Calculated properties

According to DFT (PBE), the (11-20) surface of Al5P2As3 (R3m) (4.0 Å film) has an ionization potential (IP) of 5.78 eV.
According to DFT (PBEsol), antipolar orthorhombic HfO2 has a unit-cell parameter a of 5.135 Å, a b lattice parameter of 5.249 Å, a lattice parameter c of 10.07 Å, a density ρ of 10.30 g/cm3, a mean NN distance of 2.082 Å and an average distance from Hf to its 7 nearest neighbors of 2.130 Å. In experiments on it, a = 5.06, b = 10.017, c = 5.228 Å (diffraction, on the paper's own axes). In experiments on HfO2 (tetragonal, P42/nmc), the density is 10 g/cm³ (high-temperature form).
According to DFT (r2SCAN), the (11-20) surface of InB3P2Sb2 (R3m) (7.4 Å film) has an E_vac − E_CBM of 4.35 eV.
According to vdW-DF-cx, AuFeCr2Te6 (R3) has a DOS near EF (about ±0.4 eV) of 0.716 states/eV per atom, a spin polarisation near the Fermi level of -20.32 % and a largest atomic spin magnetic moment of 3.315 μ_B.
According to PBE+D3(BJ), Ge substituting for Ga (site 4 of 4) in Ga2SeS (P3m1) (1 in 16) (remark: doubtful: the moment doesn't fit the electron count, so bands are partly filled on this k-mesh) has a total magnetic moment per cell of 0.556 μ_B and a largest atomic spin magnetic moment of 0.076 μ_B.
At the DFT (PBEsol) level, Zn2SiO4 phase II shows a unit-cell parameter a of 7.022 Å and a lattice parameter c of 6.426 Å. In experiments on it, a = 7.007, c = 6.464 Å (diffraction structure refinement).
At the DFT (r2SCAN) level, monoclinic Mg3Cd2Be2ZnS8 (P2, no. 3) shows a formation energy referenced to the Cmm2 phases of Mg3Cd2Zn3S8 and Mg3Cd2Be3S8 of -7.344 meV atom⁻¹.
At the DFT (PBE) level, a neutral missing fluorine atom (VF) (next to 2 Co and 1 Fe) in orthorhombic FeCoF4 (Cmmm, no. 65) (24-site supercell) (remark: doubtful: the moment doesn't fit the electron count, so bands are partly filled on this k-mesh) shows a total magnetic moment per cell of 5.607 μ_B and a largest atomic spin magnetic moment of 3.634 μ_B.
According to vdW-DF-cx, manganese on the aluminum site (MnAl) (site 2 of 2) in rhombohedral BiRuAl2O6 (R3, no. 146) (dopant: Mn, 12.5%) has a total magnetic moment per cell of 5.904 μ_B and a largest atomic spin magnetic moment of 2.723 μ_B.
According to DFT (PBE), the (11-20) surface plane of hexagonal WC (P63mc, no. 186) (9.4-Å-thick slab) has a DOS near EF (about ±0.2 eV) of 0.497 states/eV per atom.
According to DFT (PBEsol), Ni2Cu5 (C2/m) has a ΔEf of 0.01 eV atom⁻¹.
According to DFT (PBE), In substituting for Mg in MgZnSnGeO6 (R3) (1 in 4) (remark: doubtful: it includes the strain energy of another functional's geometry) has an energy of substitution of 3.97 eV.
According to DFT (r2SCAN), lead on the gallium site (PbGa) (next to 3 In and 6 La) in trigonal In3La3TlGa2 (P3, no. 143) (1 of 6 replaced) has a DOS near EF (about ±0.4 eV) of 0.531 states/eV per atom.
According to SevenNet-0 (machine-learned potential), the (010) surface plane of orthorhombic FeCoNi (Imm2, no. 44) (5.3-Å-thick slab) has a surface formation energy of 2.23 J/m2.
At the DFT (PBE) level, a thin (111)-oriented layer of Rb2S (~9 Å thick, outermost Rb replaced by Cs) shows an ionization potential (IP) of 2.48 eV.
According to DFT (PBEsol), the (001) surface plane of cubic PdSe2 (Pa-3, no. 205) (12.4-Å-thick slab) has a mean NN distance of 2.463 Å, a film thickness t from the outermost nuclear positions of 10.82 Å and a shortest interatomic distance of 2.409 Å.
At the DFT (PBEsol) level, the (001) surface plane of cubic SnTe2 (Pa-3, no. 205) (11.2-Å-thick slab) shows a surface formation energy of 0.18 J/m2.
According to DFT (PBE), the (100) surface plane of orthorhombic TiWO5 (Pmn21, no. 31) (9.5-Å-thick slab) has an ionization potential (IP) of 6.58 eV.
At the DFT (r2SCAN) level, monoclinic Al4PAs2Sb (Cm, no. 8) shows a calculated Eg^dir of 1.320 eV.
At the PBE+D4 level, neutral antisite phosphorus on the gallium sublattice (PGa) (next to 3 As and 1 P) in orthorhombic Ga8PAs6Sb (Pmm2, no. 25) (32-atom supercell, referenced to the pure elements) (remark: doubtful: it includes the strain energy of another functional's geometry) shows a formation energy of 2.40 eV.
At the DFT (PBE) level, neutral antisite iridium on the platinum sublattice (IrPt) in monoclinic Ir2PtNiSi4 (Pm, no. 6) (32-atom supercell, referenced to the pure elements) shows a formation energy of 0.02 eV.
According to r2SCAN+D3(BJ), the (11-20) surface plane of rhombohedral ordered Mg0.2Cd0.8Se (R3m, no. 160) (4.4-Å-thick slab) (remark: doubtful: it includes the strain energy of another functional's geometry) has a surface formation energy of 0.43 J/m2.
According to DFT (r2SCAN), the (11-20) surface plane of hexagonal ordered Zr0.5Ti0.5N (P-6m2, no. 187) (9.2-Å-thick slab) has an electron work function of 3.68 eV.
According to PBEsol+D3(BJ)-ATM, the (110) surface plane of chalcopyrite AgInSe2 (I-42d, no. 122) (6.4-Å-thick slab) has a surface formation energy of 0.54 J/m2.